LDA gives Tl2PdHgCl6 (space group C2/m) (+4.5% shear strain between [001] and [010]) a computed energy gap of 1.30 eV.
r²SCAN predicts that Cs2SrCaBr6 (space group Fm-3m) has a computed energy gap of 5.03 eV.
PBEsol+D3(BJ) gives příbramite (CuSbSe2) (space group Pnma) a computed energy gap of 0.56 eV. As measured, CuSbSe2 (Pnma) has an optical gap of 1.04 eV (taken as an indirect gap, at an unstated temperature, by diffuse reflectance, on a powder).
HSE06 predicts that Zn2Ga3AlO8 (space group R-3m) has a computed energy gap of 4.73 eV.
HSE06+D3(BJ) gives dibismuth tritelluride (Bi2Te3) (space group C2/m) a computed energy gap of 1.04 eV. When Bi2Te3 (phase not stated) is measured, the band gap is 0.15 eV (approximate value).
PBEsol+D3(BJ) predicts that Ga3Al3B2P8 (space group R3m) has a computed energy gap of 0.72 eV.
mTASK predicts that zinc telluride (ZnTe) (space group F-43m) (-1.2% [001] uniaxial strain) has a computed energy gap of 2.62 eV. In experiments on unstrained ZnTe (F-43m), the band gap is 2.39 eV (2 K).
r²SCAN predicts that Na2PdC2 (space group P-3m1) has a computed energy gap of 0.99 eV. Experimentally, it has a smallest direct gap of 2.09 eV (powder, diffuse reflectance).
GW (G0W0@r²SCAN) gives cesium bisulfide (CsHS) (space group P2_1/m) a computed energy gap of 5.62 eV.
optB86b-vdW gives MgHg2S3 (space group Immm) a computed energy gap of 0.00 eV.
HSE12 predicts that MnGeAl (space group P4/nmm) (on the lattice of MnCoAl) has a computed energy gap of 0.00 eV.
HSE06 predicts that WAlO4 (space group C2/m) ((010) plane strained biaxially by -1%) has a computed energy gap of 2.34 eV.
HSE06 predicts that CaAg3Ge (space group P4mm) (on the lattice of CaPd3Ge) has a computed energy gap of 0.00 eV.
BEEF-vdW gives CuPd2 (space group I4/mmm) (in the PtPd2 lattice) a computed energy gap of 0.00 eV.
AM05 predicts that barium zirconium oxide (BaZrO3) (space group Imma) (in the SrZrO3 lattice) has a computed energy gap of 3.27 eV. Experiment gives unstrained BaZrO3 (cubic perovskite, Pm-3m) a band gap of 5.3 eV.
LDA gives La3Bi6SbAs2 (space group C2/m) ((010) plane strained biaxially by +0.5%) a computed energy gap of 0.00 eV.
revPBE0 predicts that BeZnGe2N4 (space group I-4) has a computed energy gap of 4.52 eV.
LDA gives CaPt3P (space group P4mm) a computed energy gap of 0.00 eV. Measurements on CaPt3P (antiperovskite-based tetragonal, P4/nmm) find a band gap of 0 eV (a metal, no gap).
HSEsol gives In4AlPAs4 (space group Imm2) a computed energy gap of 1.01 eV.
sX-LDA gives Cs2NiF5 (space group P4/mmm) (-1.2% [001] uniaxial strain) a computed energy gap of 3.42 eV.
MN15-L gives MnNiO2 (space group Cmmm) (at p = 12 GPa) (remark: doubtful) a computed energy gap of 0.00 eV.
B3LYP predicts that FrCsPb2F6 (space group Fm-3m) ((111) in-plane biaxial strain of -2.4%, no out-of-plane cell relaxation) has a computed energy gap of 4.26 eV.
HISS+SOC gives RbSnH (space group P2_1/m) a computed energy gap of 1.08 eV.
r²SCAN gives CuPtF6 (space group R-3) (-1% [0001] uniaxial strain) a computed energy gap of 0.00 eV.
mBJ predicts that AlB2N3 (space group I-4m2) (at p = 3 GPa) has a computed energy gap of 4.75 eV.
HSE06 predicts that β-trisilicon tetranitride (at p = 3 GPa) has a computed energy gap of 5.85 eV. As measured, Si3N4 (amorphous) at ambient pressure has a band gap of 5.0 eV (approximate value).
HSE06 gives CaP2 (space group P21/m) a computed energy gap of 0.00 eV.
GGA-PBEsol predicts that Mg6SeTe5 (space group R3) ((10-10) in-plane biaxial strain of +3%, no out-of-plane cell relaxation) has a computed energy gap of 1.91 eV.
HSE06 predicts that SrInZn2Ga (space group Imm2) has a computed energy gap of 0.00 eV.
HSE12s gives Ti2Nb2C3N (space group Cmmm) a computed energy gap of 0.00 eV.
HSE06 gives HfZr2 (space group P6/mmm) (-1.5% biaxial strain in the (0001) plane) a computed energy gap of 0.00 eV. Experiment gives unstrained HfZr2 (phase not stated) a band gap of 0 eV (a metal, no gap).
HSE06 predicts that Ba2CuO3 (space group Immm) (+0.5% [001] uniaxial strain) has a computed energy gap of 0.00 eV.